Crystal  Space group  Functional  Remark  Atomic volume [Å³ per atom]  observed
orthorhombic Cd3Hg2S4Te  Imm2  r2SCAN meta-GGA  -  27  -
monoclinic MnReAu2Ga4  C2/m  DFT (PBEsol)  -  16  -
monoclinic MgHgZn2S4  Cm  DFT (PBEsol)  doubtful: it relaxed to a cell whose proportions differ from the given one's by over 8%  22  -
orthorhombic CdZn2HgSTe3  Amm2  HSE06 hybrid DFT  -  30  -
monoclinic TaW2Mo4  Cm  EAM (force field)  -  16  -
monoclinic Sc5SiSe5  C2/m  MACE-MPA-0 (machine-learned potential)  -  22  -
tetragonal GaAl4N5  I-4  HSE06 hybrid DFT  -  11  -
orthorhombic Mg3Te2Se  Immm  PET-OMat-S (machine-learned potential)  -  25  -
trigonal La2PdAl6  P-3m1  DFT (PBEsol)  -  20  -
rhombohedral Y4SeS2  R-3m  r2SCAN meta-GGA  -  24  -
orthorhombic TiW5AlCu  Pmm2  EAM (force field)  -  16  -
CaTaIr  P4/nmm  DFT (PBEsol)  -  23  -
orthorhombic TiRuIr2O8  Imm2  HSE06 hybrid DFT  -  10  -
cubic zinc diselenide  Fm-3m  r2SCAN meta-GGA  -  21  -
monoclinic NbW6Al  C2/m  PET-MAD-S 1.6 (machine-learned potential)  -  16  -
tetragonal Sc3Mo4  I4/mmm  DFT (PBEsol)  -  18  -
rhombohedral K2NaYCl6  R-3  WC  -  29  -
Ag4In4Te7Se  P1  DFT (PBEsol)  -  32  -
hexagonal Sc6CuTe2  P-62m  rMS-RPBEl  -  22  -
Heusler ZrNi2Ga  Fm-3m  BEEF-vdW  -  14  volume = 14.21 Å³/atom (diffraction)
tetragonal Ba4Zn6TlGaSn8  I-42m  r2SCAN meta-GGA  -  27  -
monoclinic Zr6AlGa2N3  C2/m  PET-OMat-S (machine-learned potential)  -  16  -
cubic PtIn  Pm-3m  r²SCAN-L  -  18  -
monoclinic Li2PdZnO4  P2/m  HSEsol  -  9  -
hexagonal Sr3PtAl3Sn2  P-62m  r2SCAN meta-GGA  -  25  -
tetragonal Ti2Al3  I4/mmm  EAM (force field)  doubtful: it relaxed to a cell whose proportions differ from the given one's by over 8%  16  -
Cu3Au-type PdCu3  -  DFT (PBEsol)  -  12  volume = 12.56 Å³/atom (diffraction)
monoclinic Ba4Hg2As3P  Cm  r2SCAN meta-GGA  -  32  -
YSc2Ir3  P4/mmm  PET-OMat-S (machine-learned potential)  -  18  -
orthorhombic In2Ga3PAs4  Imm2  PET-OMat-S+D3(BJ) (machine-learned potential)  -  25  -
TaNbP4  P1  r2SCAN meta-GGA  -  16  -
cubic Ta3MoC4  Pm-3m  MS-B86bl  -  11  -